Formula	Symmetry	Case	Functional	Result	experiment
Rh₉V₂Hf	P3̄m1, trigonal	-	r²SCAN	length of lattice vector a 5.409 Å; unit-cell edge length c 6.615 Å; theoretical density 11.95 g/cm³; average nearest-neighbor distance 2.659 Å; shortest V–X distance (X in the first shell) 2.662 Å; d_max from V to its first coordination shell 2.706 Å	-
zirconium mononitride	P6̄2m, hexagonal	+2.4% isotropic strain within the (0001) plane	r²SCAN	length of lattice vector a 5.607 Å; unit-cell edge length c 3.015 Å; theoretical density 6.387 g/cm³; average nearest-neighbor distance 2.245 Å; shortest Zr–X distance (X in the first shell) 2.225 Å; d_max from Zr to its first coordination shell 2.286 Å	unstrained ZrN (phase not stated): density = 7.09 g/cm³ (cubic)
ordered In₀.₂₅Ga₀.₂₅Al₀.₅P	P4̄m2, tetragonal	-	r²SCAN	length of lattice vector a 3.937 Å; unit-cell edge length c 11.16 Å; theoretical density 3.479 g/cm³; average nearest-neighbor distance 2.393 Å	-
NbTiGe	P6̄2m, hexagonal	-	r²SCAN	length of lattice vector a 6.889 Å; unit-cell edge length c 3.602 Å; theoretical density 7.181 g/cm³; average nearest-neighbor distance 2.613 Å; minimum pair distance r_min around Nb sites 2.746 Å	-
ordered Cs₀.₅KRb₀.₅AuP	Pm, monoclinic	+2% isotropic strain within the (001) plane	HSE06	length of lattice vector a 6.453 Å; lattice parameter b 6.624 Å; unit-cell edge length c 6.301 Å; theoretical density 4.877 g/cm³; average nearest-neighbor distance 2.916 Å; shortest Rb–X distance (X in the first shell) 3.471 Å	-
GaCdPdBa	R3m, rhombohedral	+2% strain applied along the [0001] axis	r²SCAN	length of lattice vector a 4.526 Å; unit-cell edge length c 18.08 Å; theoretical density 6.614 g/cm³; average nearest-neighbor distance 2.885 Å; shortest Cd–X distance (X in the first shell) 2.824 Å; d_max from Cd to its first coordination shell 2.825 Å	-
Cu2HgSnTe4	I-42m	-	r²SCAN	length of lattice vector a 6.258 Å; unit-cell edge length c 12.37 Å; theoretical density 6.559 g/cm³; average nearest-neighbor distance 2.644 Å; shortest Sn–X distance (X in the first shell) 2.810 Å; d_max from Sn to its first coordination shell 2.810 Å	a = 6.162 Å (tetragonal), density = 6.7539 g/cm³ (tetragonal, calculated from lattice parameters, X-ray diffraction)
Ga₃BNAs₃	Cm, monoclinic	-	r²SCAN	length of lattice vector a 12.04 Å; lattice parameter b 3.685 Å; unit-cell edge length c 6.426 Å; theoretical density 5.414 g/cm³; average nearest-neighbor distance 2.041 Å; lattice angle β of the conventional cell 99.30 deg	-
SnCa₃Sr₃S₈	R3̄m, rhombohedral	-	r²SCAN	length of lattice vector a 8.172 Å; unit-cell edge length c 20.49 Å; theoretical density 3.188 g/cm³; average nearest-neighbor distance 2.767 Å	-
ZnCdMgSe₃	Imm2, orthorhombic	-	r²SCAN	length of lattice vector a 4.167 Å; lattice parameter b 4.173 Å; unit-cell edge length c 17.85 Å; theoretical density 4.698 g/cm³; average nearest-neighbor distance 2.534 Å; average distance d_avg from Se to the 4 nearest atoms 2.563 Å	-
Si₆CSn₂Ge₃	C2, monoclinic	-	r²SCAN	length of lattice vector a 12.14 Å; lattice parameter b 5.497 Å; unit-cell edge length c 7.793 Å; theoretical density 4.260 g/cm³; average nearest-neighbor distance 2.226 Å; lattice angle β of the conventional cell 107.7 deg	-
ZrPdAg	P4/nmm	-	r²SCAN	length of lattice vector a 3.403 Å; unit-cell edge length c 9.451 Å; theoretical density 9.271 g/cm³; average nearest-neighbor distance 2.785 Å	-
In₄ZnP₄S	R3m, rhombohedral	-	r²SCAN	length of lattice vector a 4.128 Å; unit-cell edge length c 50.21 Å; theoretical density 4.575 g/cm³; average nearest-neighbor distance 2.485 Å	-
Ca6SnO8	Fm-3m	at 3 GPa	r²SCAN	length of lattice vector a 9.466 Å; theoretical density 3.815 g/cm³; average nearest-neighbor distance 2.242 Å; shortest O–X distance (X in the first shell) 2.100 Å; d_max from O to its first coordination shell 2.367 Å; relative change in volume ΔV/V_0 -2.575 %	-
CuAg₅	Pmmm, orthorhombic	-	r²SCAN	length of lattice vector a 2.857 Å; lattice parameter b 3.921 Å; unit-cell edge length c 8.766 Å; theoretical density 10.20 g/cm³; average nearest-neighbor distance 2.800 Å	-
BiAuOTe	Cmme, orthorhombic	at 1.5 gigapascals	HSE06	length of lattice vector a 5.711 Å; lattice parameter b 5.764 Å; unit-cell edge length c 10.34 Å; theoretical density 10.73 g/cm³; average nearest-neighbor distance 2.508 Å; shortest O–X distance (X in the first shell) 2.357 Å	-
BiNiTe	P3m1, trigonal	-	r2SCAN+rVV10	length of lattice vector a 3.912 Å; unit-cell edge length c 5.337 Å; theoretical density 9.278 g/cm³; average nearest-neighbor distance 2.576 Å; average distance d_avg from Bi to the 3 nearest atoms 2.663 Å	-
Rh₂MgCaN₂	P4/mmm, tetragonal	-	PBEsol	length of lattice vector a 4.744 Å; unit-cell edge length c 3.758 Å; theoretical density 5.856 g/cm³; average nearest-neighbor distance 2.043 Å	-
La₄Se₃O₄	Amm2, orthorhombic	-2.4% isotropic strain within the (010) plane	r²SCAN	length of lattice vector a 8.347 Å; lattice parameter b 4.175 Å; unit-cell edge length c 12.94 Å; theoretical density 6.310 g/cm³; average nearest-neighbor distance 2.449 Å; shortest O–X distance (X in the first shell) 2.349 Å	La4Se3O4 (Amm2): a = 8.59, b = 4.101, c = 13.232 Å (diffraction, on the paper's own axes); unstrained La4Se3O4 (Amm2): density = 6.19 g/cm³ (single crystal, directly measured density)
HfZr4MoN6	P3m1	-	r²SCAN	length of lattice vector a 3.124 Å; unit-cell edge length c 16.48 Å; theoretical density 8.622 g/cm³; average nearest-neighbor distance 2.247 Å	-
GaCd₂LiTe₄	I4̄2m, tetragonal	at 1.5 gigapascals	r²SCAN	length of lattice vector a 6.384 Å; unit-cell edge length c 12.32 Å; theoretical density 5.370 g/cm³; average nearest-neighbor distance 2.674 Å; shortest Te–X distance (X in the first shell) 2.614 Å; d_max from Te to its first coordination shell 2.801 Å	-
ordered Sn₀.₁₂₅Si₀.₈₇₅	R3, rhombohedral	-	r²SCAN	length of lattice vector a 9.697 Å; unit-cell edge length c 5.810 Å; theoretical density 3.320 g/cm³; average nearest-neighbor distance 2.371 Å	-
ordered Mg₀.₂₅Cd₀.₅Hg₀.₂₅S	Pm, monoclinic	+2.4% strain applied along the [001] axis	r²SCAN	length of lattice vector a 6.684 Å; lattice parameter b 4.096 Å; unit-cell edge length c 7.308 Å; theoretical density 4.798 g/cm³; average nearest-neighbor distance 2.506 Å; shortest Mg–X distance (X in the first shell) 2.454 Å	-
LaGaSe2	P21	+1% biaxial strain in the (001) plane	HSE06	length of lattice vector a 4.185 Å; lattice parameter b 6.975 Å; unit-cell edge length c 7.245 Å; theoretical density 5.985 g/cm³; average nearest-neighbor distance 2.693 Å; shortest Ga–X distance (X in the first shell) 2.500 Å	-
GaCuI₄	I4̄, tetragonal	at 0.5 gigapascals	HSE06	length of lattice vector a 6.285 Å; unit-cell edge length c 11.41 Å; theoretical density 4.722 g/cm³; average nearest-neighbor distance 2.579 Å; shortest Ga–X distance (X in the first shell) 2.570 Å; d_max from Ga to its first coordination shell 2.570 Å	GaCuI4 (I-4) at ambient pressure: a = 6.123, c = 11.497 Å (diffraction)
InAuSb2	Cmmm	-	PBEsol	length of lattice vector a 5.837 Å; lattice parameter b 8.345 Å; unit-cell edge length c 4.207 Å; theoretical density 8.999 g/cm³; average nearest-neighbor distance 2.788 Å	-
SrCaRu2SiGe	P4mm	-	r²SCAN	length of lattice vector a 4.315 Å; unit-cell edge length c 6.955 Å; theoretical density 5.522 g/cm³; average nearest-neighbor distance 2.637 Å; average distance d_avg from Ge to the 4 nearest atoms 2.494 Å; average distance d_avg from Si to the 4 nearest atoms 2.392 Å	-
ordered Ba₀.₂₅Sr₀.₅Ca₀.₂₅O	Cmmm, orthorhombic	-	r²SCAN	length of lattice vector a 7.332 Å; lattice parameter b 10.34 Å; unit-cell edge length c 3.641 Å; theoretical density 5.016 g/cm³; average nearest-neighbor distance 2.533 Å; shortest Ba–X distance (X in the first shell) 2.685 Å	-
Ni₄CaO₈	R3̄m, rhombohedral	-	PBEsol	length of lattice vector a 5.653 Å; unit-cell edge length c 16.48 Å; theoretical density 4.399 g/cm³; average nearest-neighbor distance 1.919 Å; average distance d_avg from O to the 3 nearest atoms 1.899 Å	-
antifluorite dipotassium sulfide	-	+1% strain applied along the [111] axis	PBEsol	length of lattice vector a 7.353 Å; theoretical density 1.842 g/cm³; average nearest-neighbor distance 3.178 Å; shortest S–X distance (X in the first shell) 3.178 Å; d_max from S to its first coordination shell 3.203 Å; mean ε_trans -0.303 %	unstrained K2S (antifluorite, Fm-3m): a = 7.391 Å; unstrained K2S (fluorite, Fm-3m): density = 1.81 g/cm³ (pycnometric)
Nb2CrMn	Fm-3m	-	r²SCAN	length of lattice vector a 6.135 Å; theoretical density 8.423 g/cm³; average nearest-neighbor distance 2.656 Å; shortest Cr–X distance (X in the first shell) 2.656 Å; d_max from Cr to its first coordination shell 2.656 Å	-
ordered Mg₀.₂₅Hg₀.₁₂₅Zn₀.₆₂₅S	P3m1, trigonal	-	HSE06	length of lattice vector a 3.912 Å; unit-cell edge length c 25.75 Å; theoretical density 4.051 g/cm³; average nearest-neighbor distance 2.377 Å	-